Simulation summary

When HfZrTi2N4 [I-4m2] is calculated with r2SCAN, the lattice constant a is 4.423 Å, the lattice constant c is 8.806 Å, the density is 8.126 g/cm³ and the mean distance to the nearest neighbour is 2.181 Å. We ran PBEsol on GaBAs2 [P-4m2] (-3.6% uniaxial strain along [110]) and found that its lattice constant a is 3.608 Å, its lattice constant c is 5.412 Å, its density is 5.438 g/cm³, its mean distance to the nearest neighbour is 2.199 Å, its shortest distance from As to its first shell of neighbours is 2.137 Å and its longest distance from As to its first shell of neighbours is 2.384 Å. When hexagonal-diamond germanium [P6_3/mmc] (at a pressure of 1.5 GPa) is calculated with PBEsol, the lattice constant a is 3.969 Å, the lattice constant c is 6.534 Å, the density is 5.410 g/cm³, the mean distance to the nearest neighbour is 2.434 Å, the shortest distance from Ge to its first shell of neighbours is 2.434 Å and the longest distance from Ge to its first shell of neighbours is 2.447 Å. Experimentally, Ge (P63/mmc) has a = 3.986, c = 6.577 Å (nanostructure, synchrotron X-ray diffraction). Experimentally, Ge (fcc, Fd-3m) at ambient pressure has a density of 5.32 g/cm³ (293 K). We ran PBEsol on δ-AuSn [P6_3/mmc] (at a pressure of 2 GPa) and found that its lattice constant a is 4.302 Å, its lattice constant c is 5.504 Å, its density is 11.88 g/cm³, its mean distance to the nearest neighbour is 2.796 Å, its shortest distance from Sn to its first shell of neighbours is 2.840 Å and its longest distance from Sn to its first shell of neighbours is 2.840 Å. Experiment gives AuSn (NiAs type, P63/mmc) at ambient pressure a = 4.32 Å. Experiment gives AuSn (δ, P63/mmc) at ambient pressure a density of 11700 kg/m³. We ran PBEsol on TiTaW2 [P4/mmm] and found that its lattice constant a is 4.493 Å, its lattice constant c is 3.175 Å, its density is 15.45 g/cm³ and its mean distance to the nearest neighbour is 2.751 Å. When cubic antiperovskite Sr3SnO is calculated with PBEsol, the lattice constant a is 5.100 Å, the density is 4.977 g/cm³, the mean distance to the nearest neighbour is 2.761 Å and the mean distance from Sn to its 12 nearest neighbours is 3.606 Å. Experiment gives it a = 5.139 Å (cubic antiperovskite, single crystal, literature diffraction value) and a density of 4.78 g/cm³ (perovskite type). When CoNiSi2 [P4/mmm] is calculated with PBEsol, the lattice constant a is 2.770 Å, the lattice constant c is 5.550 Å, the density is 6.778 g/cm³ and the mean distance to the nearest neighbour is 2.392 Å. We ran PBEsol on Ruddlesden-Popper barium orthostannate (at a pressure of 1.5 GPa) and found that its lattice constant a is 4.134 Å, its lattice constant c is 13.11 Å, its density is 6.779 g/cm³, its mean distance to the nearest neighbour is 2.211 Å, its shortest distance from Sn to its first shell of neighbours is 2.067 Å and its longest distance from Sn to its first shell of neighbours is 2.069 Å. As measured, Ba2SnO4 (I4/mmm) has a density of 6.4 g/cm³ (nanostructure, experimental, nanocrystalline powder, hydrostatic in toluene). As measured, Ba2SnO4 (I4/mmm) at ambient pressure has a = 4.146, c = 13.29 Å (powder X-ray diffraction). When ordered Hf0.25Ti0.75N [Cmmm] is calculated with PBEsol, the lattice constant a is 6.056 Å, the lattice constant b is 8.580 Å, the lattice constant c is 3.040 Å, the density is 7.950 g/cm³ and the mean distance to the nearest neighbour is 2.127 Å. We ran PBEsol on ZB indium(III) phosphide (ε_biax = +2% in the (111) plane) and found that its lattice constant a is 5.935 Å, its density is 4.635 g/cm³, its mean distance to the nearest neighbour is 2.551 Å, its shortest distance from P to its first shell of neighbours is 2.551 Å, its longest distance from P to its first shell of neighbours is 2.577 Å and its strain normal to the (111) plane is -1.174 %. When unstrained InP (zinc blende, F-43m) is measured, a = 5.86 Å (powder XRD). When unstrained InP (zincblende, F-43m) is measured, the density is 4.78 g/cm³. We ran PBEsol on zincblende aluminium phosphide [F-43m] and found that its lattice constant a is 5.471 Å, its density is 2.350 g/cm³, its mean distance to the nearest neighbour is 2.369 Å and its mean distance from Al to its 4 nearest neighbours is 2.369 Å. Measurements on it find a = 5.46 Å (300 K) and a density of 2.38 g/cm³ (298 K). When AlBP2 [P-4m2] (at 10 GPa) is calculated with PBEsol, the lattice constant a is 3.375 Å, the lattice constant c is 5.127 Å, the density is 2.836 g/cm³, the mean distance to the nearest neighbour is 2.058 Å, the shortest distance from B to its first shell of neighbours is 1.988 Å and the longest distance from B to its first shell of neighbours is 1.988 Å.